Computed values

Within r2SCAN meta-GGA, ScCo2SiB (I4mm, tetragonal) is found to have a mean atomic volume of 12 Å³/atom.

Within r2SCAN+rVV10, K3Tb3HfS8 (R-3m, rhombohedral) is found to have a mean atomic volume of 27 Å³/atom.

Within r2SCAN+U, In2VF4 (Pbam, orthorhombic) is found to have a mean atomic volume of 18 Å³/atom.

Within r2SCAN meta-GGA, Sc6P2Se3S (C2/m, monoclinic) is found to have a mean atomic volume of 19 Å³/atom.

Co3RhIr4 (Pmma, orthorhombic) was studied in r2SCAN meta-GGA, where its mean atomic volume equals 13 Å³/atom.

Within r2SCAN+rVV10, FrZnCmS3 (Cmcm, orthorhombic) is found to have a mean atomic volume of 28 Å³/atom.

K2Sc2TeS6 (C2/m, monoclinic) was studied in r2SCAN+rVV10, where its mean atomic volume equals 25 Å³/atom.

Within r2SCAN+U, AgPuF6 (R-3, rhombohedral) is found to have a mean atomic volume of 18 Å³/atom.

Li2PmYS4 (P2/m, monoclinic) was studied in r2SCAN meta-GGA, where its mean atomic volume equals 21 Å³/atom.

La2CuZn4Ge3 (P-4m2, tetragonal) was studied in r2SCAN meta-GGA, where its mean atomic volume equals 19 Å³/atom.

CuNiS2 (I-42d) was studied in r2SCAN meta-GGA, where its mean atomic volume equals 17 Å³/atom.

Within r2SCAN meta-GGA, Rb2Sn(OH)6 (R-3, rhombohedral) is found to have a mean atomic volume of 11 Å³/atom.

BaGdAgSe2S (Cmcm) was studied in r2SCAN+rVV10, where its mean atomic volume equals 26 Å³/atom.

Within r2SCAN+rVV10, K3ICl2 (P-3m1, trigonal) is found to have a mean atomic volume of 34 Å³/atom.

Within r2SCAN meta-GGA, MgTa2Ru5B2 (P4/mbm, tetragonal) is found to have a mean atomic volume of 13 Å³/atom.

Within r2SCAN+U, Na2VO(P2O7) (P4bm) is found to have a mean atomic volume of 13 Å³/atom. In the lab, Na2VO(P2O7) (P21/c) shows a volume of 12.26 Å³/atom (diffraction).

MnFeGe (Pnma, orthorhombic) was studied in r2SCAN meta-GGA, where its mean atomic volume equals 13 Å³/atom.

LiYSn (Pnma, orthorhombic) was studied in r2SCAN meta-GGA, where its mean atomic volume equals 23 Å³/atom.

Within r2SCAN meta-GGA, Fe5SiB2 (I4/mcm, tetragonal) is found to have a mean atomic volume of 10 Å³/atom.

MgAg2 (Cmcm, orthorhombic) was studied in r2SCAN meta-GGA, where its mean atomic volume equals 18 Å³/atom.

LaSn4 (Imma, orthorhombic) was studied in r2SCAN meta-GGA, where its mean atomic volume equals 28 Å³/atom.

NdPt3 (Pm-3m, cubic) was studied in r2SCAN meta-GGA, where its mean atomic volume equals 18 Å³/atom. Measurements on it find a volume of 16.72 Å³/atom (diffraction).

C13H18F3NO4 (P21) was studied in r2SCAN+rVV10, where its mean atomic volume equals 9 Å³/atom.

Within r2SCAN+rVV10, Y2SnSb (Cmcm) is found to have a mean atomic volume of 28 Å³/atom.

Within r2SCAN meta-GGA, Sr2Rh3Zn (R-3m, rhombohedral) is found to have a mean atomic volume of 19 Å³/atom.

La3Pd4Sn4 (Immm, orthorhombic) was studied in r2SCAN meta-GGA, where its mean atomic volume equals 23 Å³/atom.

Within r2SCAN meta-GGA, Ta3V2Ga3 (P63/mcm, hexagonal) is found to have a mean atomic volume of 16 Å³/atom.

TaNb3Mn4 (P4/mmm) was studied in r2SCAN meta-GGA, where its mean atomic volume equals 14 Å³/atom.

Within r2SCAN+rVV10, Rb2NaBiCl6 (P21/c, monoclinic) is found to have a mean atomic volume of 30 Å³/atom.

Within r2SCAN meta-GGA, YB3O6 (Pca21, orthorhombic) is found to have a mean atomic volume of 8 Å³/atom.

Cs2TlCeSe4 (P2/m, monoclinic) was studied in r2SCAN+rVV10, where its mean atomic volume equals 34 Å³/atom.

SnVSe2 (P63/mmc, hexagonal) was studied in r2SCAN meta-GGA, where its mean atomic volume equals 23 Å³/atom.